## CsRaBiThO6 (F-43m, cubic)
HSE06 results
calculated minimum direct energy gap: 3.26 eV

## NaFeF3 (Cmcm, orthorhombic)
HSE06 results
calculated minimum direct energy gap: 4.07 eV

## LaAgO2 (R-3m)
r2SCANh results
calculated minimum direct energy gap: 4.14 eV
calculated density: 5.97 g/cm³
formation energy ΔEcp relative to the most competing phases: -1 meV atom⁻¹

## L-SbOF (Pnma)
HSE06 results
calculated minimum direct energy gap: 4.59 eV

## Cs3LiSn4 (P-1, triclinic)
HSE06 results
calculated minimum direct energy gap: 1.46 eV

## NaPO3 (R32, rhombohedral)
HSE06 results
calculated minimum direct energy gap: 6.69 eV

## SrCl2 (P-3m1, trigonal)
HSE06 results
calculated minimum direct energy gap: 6.47 eV
experiment: SrCl2 (Fm-3m): band gap 7.5 eV (Cl K and L2)

## Zn4InP (F-43m)
HSE06 results
calculated minimum direct energy gap: 2.74 eV
calculated density: 1.88 g/cm³
formation energy ΔEcp relative to the most competing phases: 405 meV atom⁻¹

## CsYHgO3 (Cmcm, orthorhombic)
HSE06 results
calculated minimum direct energy gap: 3.88 eV

## antiperovskite Ag3SBr
HSE06 results
calculated minimum direct energy gap: 2.87 eV

## Rb2In4O7 (P-31m, trigonal)
HSE06 results
calculated minimum direct energy gap: 3.07 eV

## Mg3Cd2S5 (C2)
r2SCANh results
calculated minimum direct energy gap: 3.54 eV
calculated density: 3.22 g/cm³
formation energy ΔEcp relative to the most competing phases: 20 meV atom⁻¹

## BaPdF4 (I4/mcm, tetragonal)
PBE results
calculated minimum direct energy gap: 1.38 eV

## PbCo(SeO3)2 (P21)
r2SCAN+U results
calculated minimum direct energy gap: 3.04 eV

## PbAs2O6 (P-31m, trigonal)
HSEsol results
calculated minimum direct energy gap: 4.39 eV
bandgap calculated with spin–orbit coupling (SOC): 3.82 eV
calculated density: 6.75 g/cm³
formation energy ΔEcp relative to the most competing phases: -84 meV atom⁻¹
experiment: density 6.42 g/cm³ (288 K, specific gravity 15/15 C, crystalline salt)

## goethite (FeO(OH)) (Pnma, orthorhombic)
r2SCAN results
calculated minimum direct energy gap: 1.38 eV